Within DFT (PBE), hexagonal diamond Sn in P63/mmc (remark: doubtful) is found to have a density of states N(E) averaged over approximately EF ± 0.2 eV of 0.053 states/eV per atom.
Within DFT (PBE), α-Ti in P63/mmc is found to have a density of states N(E) averaged over approximately EF ± 0.2 eV of 1.079 states/eV per atom and an average Fermi velocity of 2.551 10⁵ m/s.
Within DFT (PBEsol), rocksalt ScN (at 6 GPa) is found to have a density of states N(E) averaged over approximately EF ± 0.2 eV of 0.034 states/eV per atom, a shear modulus (VRH average) of 177.7 GPa, a Hill Young's modulus EH of 427.0 GPa, a C11 of 485.1 GPa, a C12 of 115.0 GPa and a C44 of 173.0 GPa.
In in I4/mmm, No. 139 (at 0.5 GPa) was studied in AM05, where its density of states N(E) averaged over approximately EF ± 0.2 eV equals 0.443 states/eV per atom, its average Fermi velocity equals 15.29 10⁵ m/s, its polarization-averaged intraband plasma energy equals 10.86 eV, its Drude plasma frequency for light polarized in the basal plane equals 11.04 eV, its c-axis unscreened plasma energy equals 10.47 eV and its direction-averaged ρλ equals 6.862 10⁻¹⁶ Ω m². Experimentally, In (I4/mmm) at ambient pressure has a plasma energy of 10.9 eV (unrestricted Drude plus two-Lorentz fit).
L12 Al3Li was studied in WC, where its density of states N(E) averaged over approximately EF ± 0.2 eV equals 0.313 states/eV per atom and its average Fermi velocity equals 11.97 10⁵ m/s.
LaB6 in Pm-3m, No. 221 (-0.8% biaxial strain in the (001) plane) was studied in WC, where its density of states N(E) averaged over approximately EF ± 0.2 eV equals 0.128 states/eV per atom.
Al (+0.8% biaxial strain in the (111) plane) was studied in AM05, where its density of states N(E) averaged over approximately EF ± 0.2 eV equals 0.391 states/eV per atom, its average Fermi velocity equals 14.82 10⁵ m/s, its polarization-averaged intraband plasma energy equals 12.44 eV, its Drude plasma frequency for light polarized in the basal plane equals 12.48 eV, its c-axis unscreened plasma energy equals 12.35 eV and its direction-averaged ρλ equals 5.013 10⁻¹⁶ Ω m². Measurements on unstrained Al (Fm-3m) find a plasma energy of 14.98 eV, a plasma energy of 15.2 eV (from fit of measured dielectric function to free-electron model, optical) and a product of resistivity and mean free path of 7.6 10⁻¹⁶ Ω m² (single crystal, by Fuchs' model, residual resistivity against thickness).
Cu in Fm-3m (+3% uniaxial strain along [111], other dimensions held) was studied in PBE+D3, where its density of states N(E) averaged over approximately EF ± 0.2 eV equals 0.298 states/eV per atom, its average Fermi velocity equals 10.99 10⁵ m/s, its polarization-averaged intraband plasma energy equals 9.013 eV, its Drude plasma frequency for light polarized in the basal plane equals 9.027 eV, its c-axis unscreened plasma energy equals 8.985 eV and its direction-averaged ρλ equals 6.685 10⁻¹⁶ Ω m². Measurements on unstrained Cu (Fm-3m) find a plasma energy of 8.88 eV (Drude fit to measured dielectric function), a plasma energy of 8.4 eV (300 K, infrared Drude fit) and a plasma energy of 8.8 eV (Drude fit to optical data).
AlB2-type YB2 was studied in DFT (PBE), where its density of states N(E) averaged over approximately EF ± 0.2 eV equals 0.320 states/eV per atom, its average Fermi velocity equals 6.128 10⁵ m/s, its polarization-averaged intraband plasma energy equals 5.172 eV, its Drude plasma frequency for light polarized in the basal plane equals 5.370 eV, its c-axis unscreened plasma energy equals 4.752 eV and its direction-averaged ρλ equals 11.63 10⁻¹⁶ Ω m².
WP in P-6m2, No. 187 was studied in DFT-LDA, where its density of states N(E) averaged over approximately EF ± 0.2 eV equals 0.369 states/eV per atom and its average Fermi velocity equals 6.996 10⁵ m/s.
Within PW91, TaNb in Pm-3m (on the lattice of TaMo) is found to have a density of states N(E) averaged over approximately EF ± 0.2 eV of 1.386 states/eV per atom, an average Fermi velocity of 5.636 10⁵ m/s, a polarization-averaged intraband plasma energy of 9.632 eV and a direction-averaged ρλ of 3.823 10⁻¹⁶ Ω m².
rocksalt LaSb was studied in DFT (PBE), where its density of states N(E) averaged over approximately EF ± 0.2 eV equals 0.132 states/eV per atom.
Al2LaAs2 in P-3m1, No. 164 was studied in rSCAN, where its density of states N(E) averaged over approximately EF ± 0.2 eV equals 0.579 states/eV per atom.
Within DFT (PBEsol), rutile RuO2 is found to have a density of states N(E) averaged over approximately EF ± 0.2 eV of 0.564 states/eV per atom, a polarization-averaged intraband plasma energy of 3.636 eV, a Drude plasma frequency for light polarized in the basal plane of 3.614 eV, a c-axis unscreened plasma energy of 3.680 eV, a direction-averaged ρλ of 11.73 10⁻¹⁶ Ω m² and an in-plane ρλ product of 12.15 10⁻¹⁶ Ω m². When RuO2 (P42/mnm) is measured, the plasma energy is 5.22 eV (Drude term of Drude-Lorentz fit, bulk) and the plasma energy is 3.16 eV (in the basal plane, for light polarised along a, at 10 K and at room temperature, from optical reflectivity, on a single crystal).
Within DFT (r2SCAN), HfTi2C3 in I4/mmm, No. 139 is found to have a density of states N(E) averaged over approximately EF ± 0.2 eV of 0.121 states/eV per atom.
Within DFT (PBE), YLi5 in P6/mmm is found to have a density of states N(E) averaged over approximately EF ± 0.2 eV of 0.837 states/eV per atom.